At the PET-MAD-S 1.6 (machine-learned potential) level, WZ gallium arsenide shows an average volume per atom of 23 Å^3/atom. When GaAs (F-43m) is measured, the volume is 22.59 Å³/atom (diffraction).
According to SevenNet-0 (machine-learned potential), monoclinic B4Al4NP7 [Cm] has an average volume per atom of 15 Å^3/atom.